DFT results

crystal  symmetry  experimental value  method  remark  theoretical energy band gap [eV]
Li2Ca3AgSb3  Amm2  -  r²SCAN  -  0.99
Rb2CuTaS4  Fddd  -  HSE  -  3.02
RbZn$_4$As$_3$  P4/mmm  band gap 0.58 eV (polycrystal, Arrhenius fit of intrinsic resistivity above 595 K)  HSE  -  0.64
KGeTaS$_5$  P1  -  HSE  -  2.06
K$_2$SnGeH$_6$  Pmc2$_1$  -  r²SCAN+rVV10  -  2.44
RbBiS$_2$  R-3m  band gap 1.36 eV (300 K, thermal gap)  G0W0 with spin-orbit coupling  -  1.73
NiFeF$_6$  P-1  -  r²SCAN+U  -  0.94
La$_6$CuZn  P4/mmm  -  GGA-PBEsol  -  0.00
Mg$_2$GaTaO$_6$  R3  -  DD-r²SCANH with spin-orbit coupling  -  6.99
KBaAlF$_6$  F-43m  -  r²SCAN  -  8.72
SnF$_2$  Ama2  -  DD-r²SCANH with spin-orbit coupling  -  6.48
Ba$_2$HfTiO$_6$  Fm-3m  BaHf0.5Ti0.5O3 (alloy, amorphous): optical gap 4.6 eV (film, direct allowed transition fit, spectroscopic ellipsometry)  HSE  -  3.99
LaNbO4  I41/a  LaNbO4 (monoclinic fergusonite, C2/c): band gap 4.35 eV (powder, UV-vis diffuse reflectance)  PBE0  -  6.64
SmMgCuAs2  P3m1  -  HSE  4f levels left out  0.09
La$_2$GeI$_2$  R-3m  -  HSE  -  0.65
Cs$_2$AgBi  Cmcm  -  G0W0 with spin-orbit coupling  -  1.57